Simulation summary

DFT (PBEsol) run on K₄HgAs₂ (space group R3̄m, #166) finished: length of lattice vector a = 5.713 angstrom, c lattice constant = 27.71 angstrom, mass per unit volume = 3.223 g/cm³, avg. NN distance rNN = 2.980 angstrom, avg. NN distance (As) = 2.487 angstrom [measured: a = 5.763, c = 27.696 Å (diffraction)]
PBE+D3(BJ) run on TaMoS₂Te₂ (space group P3m1, #156), Bi atom occupying a Te lattice site (next to 3 Mo), 12.5% Bi finished: length of lattice vector a = 3.402 angstrom, c lattice constant = 12.75 angstrom, average distance from the dopant site to its 3 nearest neighbors = 2.898 angstrom, volume change per atom = 0.501 %